Task: estimate the RPBE result for MoRu2 (Fd-3m).
Answer: calculated VBM–CBM gap 0.00 eV

Task: estimate the PBE+D3(BJ) result for alpha-PbO.
Answer: volume per atom 20.3 Å³/atom
When it is measured, the volume is 19.65 Å³/atom (30 K, diffraction).

Q: What does DFT (PBE) give for ZrFe6Ge6 (P6/mmm) (+4.5% shear strain between [1-100] and [11-20])?
A: The mean nearest-neighbour distance is 2.519 angstrom, the shortest Ge–neighbor distance in the first coordination shell is 2.476 angstrom and the maximum distance from Ge to its first-shell neighbors is 2.770 angstrom.

Task: estimate the DFT (PBEsol) result for Co3Pd4Ni3 (Cm) (-1.6% uniaxial strain along [100]).
Answer: density of states N(E) averaged over approximately E_F ± 0.2 eV 1.175 states/eV per atom, spin polarisation near the Fermi level -74.83 %, largest on-site spin moment 1.930 μ_B, energy relative to the unstrained structure 1.085 meV atom⁻¹ and uniaxial stress (tension positive) -1.790 GPa

Q: What does PBE+U give for GdMoC2 (#62)?
A: The largest on-site spin moment is 6.880 μ_B.

Task: estimate the PET-OMat-S+D3(BJ) (machine-learned potential) result for Ga4Al2P3As3 (#156) (uniaxially strained by -1% along [11-20]).
Answer: energy relative to the unstrained structure 0.821 meV atom⁻¹ and uniaxial stress (tension positive) -1.205 GPa

Task: estimate the SCAN result for ScGe2SbTe5 (#156) (remark: doubtful: it includes the strain energy of another functional's geometry).
Answer: formation energy per atom -0.41 eV/atom

Q: What does rSCAN give for Ga2Al2AsP3 (#42) (uniaxially strained by -1% along [010])?
A: The electron band mass is 0.37 m_0.

Q: What does MS2 give for AlB2N3 (#8) (biaxially strained by +2.4% in the (001) plane)?
A: The hole effective mass (harmonic mean over directions) is 1.079 m_0.

Task: estimate the DFT (PBEsol) result for ordered ZnS0.5Se0.5 (#26).
Answer: theoretical density 4.829 g cm⁻³, mean nearest-neighbour distance 2.352 angstrom, lattice parameter a 3.882 angstrom, lattice parameter b 6.723 angstrom, length of lattice vector c 6.373 angstrom and Zn-site bond length averaged over the 4 nearest neighbours 2.382 angstrom

Task: estimate the SCAN result for GaN (#194) (pressurized to 10 GPa).
Answer: stiffness matrix element C12 244.0 GPa

Q: What does DFT (PBE) give for AgSn3 (Pm-3m)?
A: The Fermi velocity averaged over the Fermi surface is 8.254 10⁵ m/s.

Q: What does PBE+D3(BJ) give for defect chalcopyrite CdGa2Se4 (#82)?
A: The hole effective mass (harmonic mean over directions) is 0.289 m_0.

Task: estimate the DFT (PBEsol) result for YScO3 (P3m1).
Answer: lowest zone-center optical phonon frequency (negative if imaginary) 158.2 cm-1, ε_∞ (isotropic average) 4.831, direction-averaged n(0) 2.198 and n_e − n_o -0.066

Task: estimate the DFT (PBEsol) result for ordered Hf0.75Ti0.25O2 (#71) (uniaxially strained by +1.5% along [100]).
Answer: hole effective mass (harmonic mean over directions) 1.919 m_0, energy relative to the unstrained structure 3.049 meV atom⁻¹ and uniaxial stress (tension positive) 5.625 GPa

Task: estimate the DFT (PBE) result for Ba3HfZr2O9 (#123).
Answer: volume per atom 15.1 Å³/atom

Task: estimate the r2SCAN+D3(BJ) result for TaMoS3Se (#156) (biaxially strained by +0.5% in the (0001) plane).
Answer: density of states N(E) averaged over approximately E_F ± 0.2 eV 0.417 states/eV per atom

Q: What does DFT (PBEsol) give for Ga2O3 (Ia-3)?
A: The hole effective mass (harmonic mean over directions) is 1.820 m_0.

Q: What does MACE-MPA-0 (machine-learned potential) give for Zn3SSeTe (#156)?
A: The volume per atom is 24.5 Å³/atom.

Q: What does PBE+U give for KMnVF6 (#74)?
A: The volume per atom is 17.0 Å³/atom.

Q: What does rev-vdW-DF2 give for Sn2MgO3 (#67)?
A: The theoretical density is 4.742 g cm⁻³, the mean nearest-neighbour distance is 2.115 angstrom, the lattice parameter a is 5.495 angstrom, the lattice parameter b is 16.41 angstrom, the length of lattice vector c is 4.811 angstrom and the Mg-site bond length averaged over the 4 nearest neighbours is 1.993 angstrom.

Task: estimate the hybrid DFT (HSE06) result for In2PAs (Pmn21) (+1.5% shear strain between [010] and [001]).
Answer: calculated VBM–CBM gap 0.91 eV

Q: What does DFT (r2SCAN) give for Ba3Pb2O7 (#69) (in the Ba3Ti2O7 lattice)?
A: The hole effective mass (harmonic mean over directions) is 0.552 m_0.

Task: estimate the HSE06@PBE result for LaAgW2O8 (#12) (-3% equibiaxial strain in (001), other strain components zero).
Answer: calculated VBM–CBM gap 4.64 eV